LDA gives tetragonal silver arsenide Ag₈As [I4/mmm] (remark: doubtful: it includes the strain energy of another functional's geometry) an enthalpy of formation of 0.06 eV atom⁻¹. MACE-MPA-0 (machine-learned potential) gives trigonal intermetallic Co₂Ni₃Cu [P3̄m1] an enthalpy of formation of 0.04 eV atom⁻¹. SCAN gives orthorhombic cesium rubidium cadmium fluoride CsRb₂CdF₅ [Immm] (remark: doubtful: it includes the strain energy of another functional's geometry) an enthalpy of formation of -2.80 eV atom⁻¹. When Cu2GeSe3 (Cc) is measured, the formation enthalpy is -173.9 kJ/mol (powder, 298 K, EMF with a solid Cu+ electrolyte). PBEsol predicts that orthorhombic copper germanium selenide [Cmc2₁] has an enthalpy of formation of -0.22 eV atom⁻¹. PBEsol predicts that HfS3 [P21/m] (remark: doubtful: it includes the strain energy of another functional's geometry) has an enthalpy of formation of -1.33 eV atom⁻¹. As measured, CrOCl (Pmmn) has a formation enthalpy of -566.47 kJ/mol (298 K). r2SCAN+rVV10 predicts that orthorhombic chromium(III) oxychloride [Pmmn] has an enthalpy of formation of -2.04 eV atom⁻¹. HSE06 gives tetragonal intermetallic ZrAu [P4/mmm] (remark: doubtful: it includes the strain energy of another functional's geometry) an enthalpy of formation of -0.46 eV atom⁻¹. PET-MAD-S 1.6+D3(BJ) (machine-learned potential) predicts that rhombohedral ordered HgSe₀.₅Te₀.₅ [R3m] has an enthalpy of formation of -0.21 eV atom⁻¹. mBEEF gives tetragonal AlAsGa₄P₄ [I4̄m2] (remark: doubtful: it includes the strain energy of another functional's geometry) an enthalpy of formation of -0.51 eV atom⁻¹. r2SCAN predicts that Pb4CdS5 [Immm] has an enthalpy of formation of -0.69 eV atom⁻¹. PBEsol predicts that Cu2Co2TiSnSe8 [C2/m] has an enthalpy of formation of -0.44 eV atom⁻¹. HSE06 gives monoclinic intermetallic CaMg₅AlIn [C2/c] an enthalpy of formation of -0.12 eV atom⁻¹.